Computed values

In4Se3S3 (space group Cm) / rVV10 / hole eff. mass (directional harmonic avg.): 0.681 mₑ / highest Γ-point phonon frequency of the simulation cell: 271.9 cm⁻¹ / enthalpy of mixing ΔH_mix from the Cm end members In₂S₃ and In₂Se₃: 6.244 meV per atom
Cd5STe4 (space group Imm2) / revPBE0 / calculated direct gap Eg,dir: 2.024 eV
α-nitrogen (N), at 3 GPa / r2SCAN+D3(BJ) (remark: doubtful: the result may have an error that comes from the set-up or the analysis) / lowest ω_opt(Γ) (< 0 if imaginary): 51.80 cm⁻¹
monoclinic Nb1 Ta1 V3 (space group Cm, No. 8), at 3 GPa / r²SCAN / lattice parameter a: 9.835 Å / b lattice parameter: 3.106 Å / unit cell dimension c: 6.819 Å / ρ_calc: 9.430 g/cm³ / average nearest-neighbor distance: 2.597 Å / shortest center-to-vertex distance in the Nb coordination polyhedron: 2.642 Å
orthorhombic As1 Cu3 S2 Se2 (space group Cmm2, No. 35) / r²SCAN / formation energy per atom: -0.23 eV/atom
cubic Au1 Rh3 (space group Pm3̄m, No. 221) / LDA+SOC / near-Fermi-level density of states (DOS, window half-width ≈ 0.4 eV): 1.702 states/eV per atom / largest atomic spin magnetic moment: 0.000 μ_B
orthorhombic Ca1 O5 V2 (space group Pmmn, No. 59) / r²SCAN / lowest ω_opt(Γ) (< 0 if imaginary): 92.15 cm⁻¹
Cd4HgSeTe4 (space group R3m) / PBEsol / formation energy per atom: -0.36 eV/atom
rhombohedral Cu1 P1 Sn1 Te1 (space group R3m, No. 160) / PET-MAD-S 1.6 (machine-learned potential) / formation energy per atom: -0.12 eV/atom
face-centered cubic Pd, +0.75% biaxial strain in the (111) plane / PET-MAD-S 1.6 (machine-learned potential) / strain energy: 1.169 meV per atom / average in-plane stress (σxx + σyy)/2 (tensile > 0): 1.694 GPa
orthorhombic C1 O3 Sr1 (space group Imm2, No. 44), on the lattice of BaCO3 / HSE06 / calculated band gap Eg: 5.57 eV
monoclinic Nb1 O4 Sb1 (space group P2₁/c, No. 14) / N12 (remark: doubtful: it includes the strain energy of another functional's geometry) / formation energy per atom: -2.12 eV/atom
trigonal Cl6 Ge1 Sc1 Tl1 (space group P312, No. 149) / PBEsol / lowest ω_opt(Γ) (< 0 if imaginary): 23.06 cm⁻¹ / average electronic part of the relative permittivity: 3.961 / long-wavelength index of refraction (isotropic average): 1.990 / linear birefringence (e-ray index minus o-ray index): -0.157
rhombohedral Ca1 O3 Ti1 (space group R3̄, No. 148) / r2SCAN+rVV10 / mean atomic volume: 12.0 Å³ per atom [observed: Ca1 O3 Ti1 (Pnma): volume 11.18 Å³/atom (298 K, diffraction)]
tetragonal Cu1 Pt1 W1 (space group P4/nmm, No. 129) / PBEsol / lowest ω_opt(Γ) (< 0 if imaginary): 53.53 cm⁻¹
orthorhombic Br3 F1 (space group Cmc2₁, No. 36), at 4 GPa / r2SCAN+D4 / mean atomic volume: 22.7 Å³ per atom
MgCdZn2Se4 (space group I-42m) / HSE06 / lattice parameter a: 5.850 Å / unit cell dimension c: 11.84 Å / ρ_calc: 4.781 g/cm³ / average nearest-neighbor distance: 2.516 Å / average distance from Se to its 4 nearest neighbors: 2.545 Å
MgY3C (space group Pm-3m), on the lattice of MgY3O / HSE06 / calculated band gap Eg: 0.00 eV
TiPtCuAl (space group F-43m) / PBEsol / lowest ω_opt(Γ) (< 0 if imaginary): 95.23 cm⁻¹
rhombohedral Al1 B1 P2 (space group R3m, No. 160), at 4.5 GPa / r²SCAN / lattice parameter a: 3.474 Å / unit cell dimension c: 17.67 Å / ρ_calc: 2.690 g/cm³ / average nearest-neighbor distance: 2.061 Å / shortest center-to-vertex distance in the B coordination polyhedron: 1.955 Å / maximum distance from B to its first-shell neighbors: 2.095 Å
β-Y2Si2O7 (space group C2/m) / r2SCAN+D3(BJ) / calculated band gap Eg: 5.48 eV
tetragonal Co1 Ni4 Ru3 (space group P4/mmm, No. 123), on the lattice of CoPt3Ni4 / PBEsol+SOC / near-Fermi-level density of states (DOS, window half-width ≈ 0.2 eV): 1.585 states/eV per atom / largest atomic spin magnetic moment: 1.791 μ_B / highest atom-resolved orbital moment mL in absolute value: 0.116 μ_B
ZrIr2Zn (space group P4/mmm), +1.5% biaxial strain in the (110) plane / HSE12s / mean atomic volume: 15.7 Å³ per atom
rhombohedral Ga1 In1 N4 Sc2 (space group R3m, No. 160) / LDA / mean atomic volume: 10.9 Å³ per atom